Computed values

crystal, space group, system, theory, remark, result, lab value
Sr3BaTe2Se2, P4/nmm, (001) surface, r2SCAN, -, VBM depth below vacuum 3.80 eV, -
CoO2H, Pnma, -, r²SCAN+U, -, cell volume per atom 7.1 A^3/atom, CoO2H (P63/mmc): volume 7.77 Å³/atom (diffraction)
HfTa2Nb2W12Os2, C2/m, (100) surface, r2SCAN, -, specific surface energy 3.14 J m⁻², -
Mg14GdLiSe16, I4/mmm, -, r2SCAN, the magnetic order is undecided, magnetic moment per atom 0.03 μB/atom, -
Be13Ca2N10, C2, -, r²SCANh, -, calculated electronic band gap 3.53 eV, -
half-Heusler CoHfSb, -, -, r2SCAN, -, mass per unit volume 10.89 g/cm3; decomposition energy (negative if stable) -258 meV per atom; cohesive energy per atom 5.24 eV per atom, -
Ru2CsSb2, I4/mmm, -, r²SCAN+rVV10, -, formation energy from the elements -0.20 eV per atom, -
Sn2Ga3Ni4, I4/mmm, -, PBEsol, -, calculated electronic band gap 0.00 eV, -
Ag3VO4, P-43n, (310) surface, r2SCAN, perhaps lowered by a distortion, specific surface energy 0.56 J m⁻², -
hcp Ni, P63/mmc, -, r2SCAN, -, shear modulus G 93 GPa; elastic modulus (E) 243 GPa, "Ni (fcc, Fm-3m): shear modulus 75.8 GPa, Young's modulus 200 GPa"
Sc23TlSe24S24, P1, -, r2SCAN, -, magnetic moment per atom 0.00 μB/atom, -
BeHgSe2, I-42d, -, r2SCAN, -, magnetic moment per atom 0.00 μB/atom, -
MgGa3SnP5, P1, -, r2SCAN, -, K0 76 GPa, -
V2GeAs, P21/m, -, r2SCAN, -, K0 92 GPa, -
AlAuF8, C2/m, (001) surface, r²SCAN+rVV10, -, semilocal ionization energy 10.11 eV; electron affinity (semilocal DFT) 8.17 eV, -
BiScO4H2, Cm, "scheme: MBD-FI, parts: layers", HSE06+TS (on r²SCAN+D4's structures), -, E_exf (HSE06+TS) 67.6 meV Å⁻², -